Calculated properties

Q: What does PBE+D3(BJ) give for the (110) surface of zinc-blende ZnS (F-43m) (5.7 Å film)?
A: The EA is 3.58 eV.
As measured, the (110) surface of ZnS (F-43m) has an electron affinity of 3.8 eV ((110) face, photoemission ionisation energy minus band gap).

Q: What does PBEsol give for the (010) surface of TiGeSi (Fdd2) (8.6 Å film)?
A: The WF is 3.97 eV.

Q: What does MACE-MPA-0 (machine-learned potential) give for Cs5RbCl6 (P-3m1)?
A: The bulk elastic modulus is 14 GPa.

Task: estimate the LDA result for a thin (110)-oriented layer of TaTiRu2 (about 9 Å thick, with nickel in place of the outermost ruthenium).
Answer: WF 4.31 eV

Q: What does r2SCAN give for the Bi_{Sn} defect in ordered Sn0.5Si0.5O2 (P-42_1m) (sublattice concentration 1/4)?
A: The energy of substitution is 3.86 eV.

Task: estimate the ADP (force field) result for hcp Ni (0001) (P6_3/mmc) (16.1 Å thin film).
Answer: E_surf 1.92 J/m^2
Experiment gives Ni (Fm-3m) a mean surface energy of 1.94 J/m² (at melting point, in vacuum, zero creep).

Task: estimate the PBEsol result for NaBa2ReO6 (Fm-3m).
Answer: average volume per atom 14.3 Å^3/atom
In experiments on it, the volume is 14.18 Å³/atom (diffraction).

Task: estimate the LDA result for a neutral Hf vacancy in HfSnO4 (P21/m) (24-atom cell, from the pure elements).
Answer: ΔEf 17.77 eV

Q: What does r2SCAN give for WMo5 (100) (C2/m) (15.4 Å thin film)?
A: The E_surf is 3.14 J/m^2.

Task: estimate the LDA result for the N_{i}⁰ defect in phenacite-type Ge3N4 (Ge-rich environment, 28 atoms per supercell) (remark: doubtful: it includes the strain energy of another functional's geometry).
Answer: ΔEf 4.93 eV

Task: estimate the PBEsol result for cuprite-type Ag2O (111) (5.4 Å thin film).
Answer: EA 4.66 eV

Q: What does PBE+D3 give for the (10-10) surface of MgGeN2 (R-3m) (5.1 Å film) (remark: doubtful: it includes the strain energy of another functional's geometry)?
A: The E_surf is 2.10 J/m^2.

Q: What does PBE give for CaPbB4C4 (I422)?
A: The a is 5.381 Å and the unit-cell parameter c is 8.089 Å.

Task: estimate the GFN1-xTB (tight binding) result for the V_{Ge}⁰ defect in Ge (Ia-3) (simulation box of 32 atoms).
Answer: electronic DOS in a window of about ±0.4 eV centered on the Fermi energy 0.313 states/eV per atom

Task: estimate the r2SCAN result for a neutral H interstitial in Hf2Au (I4/mmm) (under -0.75% of biaxial strain in the (001) plane, 27-atom cell, Hf-rich).
Answer: ΔEf -0.46 eV

Q: What does HSE06 give for ZnHgSeTe (11-20) (R3m) (4.3 Å thin film)?
A: The theoretical bandgap energy is 2.59 eV.

Q: What does PBE give for Al substituting for Zn in Zn2SSe (P-4m2) (under +0.5% of biaxial strain in the (001) plane, 6.25% Al)?
A: The theoretical widest band gap in the vicinity of the Fermi level is 1.422 eV and the theoretical energy gap between occupied and unoccupied states is 0.000 eV.

Q: What does PBEsol give for B2 RhAl (110) (6.4 Å thin film)?
A: The WF is 4.85 eV.

Task: estimate the HSE06 result for HgCd2S2Se (11-20) (P3m1) (6.4 Å thin film).
Answer: valence band maximum below the vacuum level 6.27 eV

Task: estimate the r2SCAN+rVV10 result for Ga2Al3P4As (11-20) (R3m) (7.8 Å thin film) (remark: doubtful: it includes the strain energy of another functional's geometry).
Answer: E_surf 1.07 J/m^2

Q: What does PBE+D3(BJ) give for ordered Li2Se0.75S0.25 (Pm-3m)?
A: The theoretical bandgap energy is 3.68 eV.

Q: What does r2SCAN give for the (010) surface of TaNb (Cmmm) (18.6 Å film)?
A: The electronic DOS in a window of about ±0.2 eV centered on the Fermi energy is 1.207 states/eV per atom.

Q: What does PBEsol give for Ca4SbAsSe (P3m1) (remark: doubtful)?
A: The ⟨ε∞⟩ is 7.428.

Task: estimate the PBE result for LuZrSb (I4/mmm).
Answer: electronic DOS in a window of about ±0.2 eV centered on the Fermi energy 0.946 states/eV per atom

Task: estimate the PBEsol result for the Al_{Si} defect in GeSi2N4 (I-42d) (sublattice concentration 1/8).
Answer: a 6.582 Å, unit-cell parameter c 6.666 Å, avg. dopant–NN distance (4 neighbors) 1.859 Å and volume change per atom 1.575 %

Q: What does PBE give for the S_{O} defect (site 2 of 2) in SiO2 (P6_322) (sublattice concentration 1/24)?
A: The a is 5.087 Å, the unit-cell parameter c is 8.841 Å, the avg. dopant–NN distance (2 neighbors) is 2.106 Å and the volume change per atom is 1.902 %.

Q: What does PET-OMat-S (machine-learned potential) give for Cs2SnGeBrCl5 (Pmmm)?
A: The Hill shear modulus is 11.01 GPa, the E_Hill is 28.61 GPa and the ω_max(Γ) of the simulation cell is 220.3 cm⁻¹.

Q: What does PBE give for Al8C3Si2Ge (Cm)?
A: The calculated density is 2.811 g/cm3, the avg. NN distance rNN is 2.160 Å, the a is 18.99 Å, the unit cell dimension b is 3.157 Å, the unit-cell parameter c is 7.546 Å and the lattice angle β of the conventional cell is 96.16 degrees.

Q: What does SCAN give for Ta2O5 (010) (Cmmm) (6.6 Å thin film)?
A: The valence band maximum below the vacuum level is 5.92 eV.

Q: What does PBEsol give for InScGa2O6 (R3)?
A: The average volume per atom is 10.9 Å^3/atom.

Task: estimate the optB88-vdW result for a neutral Se vacancy (site 2 of 4) in TaMo3S4Se4 (P3m1) (36-atom cell).
Answer: electronic DOS in a window of about ±0.4 eV centered on the Fermi energy 0.249 states/eV per atom

Task: estimate the PET-OMat-S (machine-learned potential) result for the Al_{Ge} defect in GeSi5 (P-1) (sublattice concentration 1/4).
Answer: energy of substitution 0.59 eV